Calculated properties

Task: estimate the MS0 result for a freestanding sheet of HfTaS2Se2 (C2/m, No. 12) (N = 2 layers) (remark: doubtful).
Answer: E$_{vac}$ − E$_F$ 5.09 eV

Task: estimate the hybrid DFT (HSE06) result for the (110) surface of intermetallic BaMg$_3$Ga$_2$ (C2/m) (8.8 Å film).
Answer: E$_{vac}$ − E$_F$ 3.01 eV

Task: estimate the DFT (r2SCAN) result for the (010) surface of intermetallic Ag$_3$GaAl$_2$ (Pmmn) (8.7 Å film).
Answer: E$_{vac}$ − E$_F$ 4.27 eV

Q: What does DFT-PBEsol give for the (11$\bar{2}$0) surface of intermetallic CaAu$_3$Zn$_3$ (P6$_3$/m) (8.3 Å film)?
A: The E$_{vac}$ − E$_F$ is 4.15 eV.

Task: estimate the DFT (r2SCAN) result for the (010) surface of Zr2TiN (Immm) (6.1 Å film).
Answer: E$_{vac}$ − E$_F$ 3.24 eV

Task: estimate the MS1 result for the (100) surface of Y5SiSe4 (I4/m) (9.0 Å film).
Answer: E$_{vac}$ − E$_F$ 2.54 eV

Q: What does hybrid DFT (HSE06) give for the (001) surface of intermetallic NbWMo (C2/m) (9.0 Å film)?
A: The E$_{vac}$ − E$_F$ is 3.02 eV.

Q: What does BLYP give for the (110) surface of YbPdBi (F-43m) (7.0 Å film)?
A: The E$_{vac}$ − E$_F$ is 3.57 eV.

Q: What does DFT (LDA) give for the (11$\bar{2}$0) surface of silver tin antimonide AgSn$_2$Sb (R$\bar{3}$m) (4.2 Å film)?
A: The E$_{vac}$ − E$_F$ is 4.75 eV.

Task: estimate the DFT (r2SCAN) result for the (110) surface of intermetallic AgCuAl$_3$ (I4mm) (7.9 Å film).
Answer: E$_{vac}$ − E$_F$ 4.42 eV

Task: estimate the DFT-PBEsol result for a (101)-oriented slab of intermetallic AuCu$_8$ (about 10 Å thick ({311} on the underlying cubic axes), with Mn for the outermost Cu).
Answer: E$_{vac}$ − E$_F$ 3.86 eV

Q: What does BEEF-vdW give for the (101) surface of intermetallic SrNi$_4$In$_2$ (I4/mcm) (13.8 Å film)?
A: The E$_{vac}$ − E$_F$ is 3.75 eV.

Task: estimate the r²SCAN+D3(BJ)-ATM result for the (11-20) surface of YAgAl (P-6m2) (6.9 Å film) (remark: doubtful: the cells may differ in a second way, such as a distortion that only some of them made, so their differences needn't come from the stated change).
Answer: E$_{vac}$ − E$_F$ 3.84 eV

Q: What does DFT-PBEsol give for the (110) surface of Heusler MnCu$_2$In (4.3 Å film)?
A: The E$_{vac}$ − E$_F$ is 4.49 eV.

Task: estimate the vdW-DF-C09 result for a (010)-oriented slab of intermetallic LaYIrGa (about 10 Å thick (on the ordered crystal's own axes)).
Answer: E$_{vac}$ − E$_F$ 2.50 eV

Task: estimate the rVV10 result for a two-dimensional crystal of titanium telluride TiTe$_2$ (P6$_3$mc) (1 layer).
Answer: E$_{vac}$ − E$_F$ 4.98 eV
Measurements on TiTe2 (1T-CdI2 type, P-3m1) find a work function of 5.5 eV ((001) face, very-low-energy electron diffraction).

Task: estimate the DFT (LDA) result for the (101) surface of IrO2 (P42/mnm) (5.2 Å film).
Answer: E$_{vac}$ − E$_F$ 5.64 eV

Task: estimate the rVV10 result for a sheet of Nb4GeSe8 (C2/m) (1 layer).
Answer: E$_{vac}$ − E$_F$ 5.57 eV

Task: estimate the DFT-PBEsol result for the (100) surface of intermetallic Ta$_8$V (I4/mmm) (9.7 Å film).
Answer: E$_{vac}$ − E$_F$ 3.95 eV

Task: estimate the HISS result for the (110) surface of intermetallic NbFeIrAl (F$\bar{4}$3m) (8.6 Å film) (remark: doubtful).
Answer: E$_{vac}$ − E$_F$ 4.81 eV

Q: What does HSE06+D3(BJ) give for a two-dimensional crystal of SnAsSe$_3$ (R3m) (2 layers)?
A: The E$_{vac}$ − E$_F$ is 5.19 eV.

Task: estimate the DFT (LDA) result for the (010) surface of Ag$_3$SeF$_2$ (Immm) (5.2 Å film) (remark: doubtful).
Answer: E$_{vac}$ − E$_F$ 5.54 eV

Task: estimate the hybrid DFT (HSE06) result for the (11$\bar{2}$0) surface of lanthanum nickel germanide LaNiGe (P6$_3$/mmc) (4.1 Å film).
Answer: E$_{vac}$ − E$_F$ 3.78 eV

Q: What does DFT (r2SCAN) give for the (010) surface of Hf$_2$NiGeSi (C2/m) (3.9 Å film)?
A: The E$_{vac}$ − E$_F$ is 4.44 eV.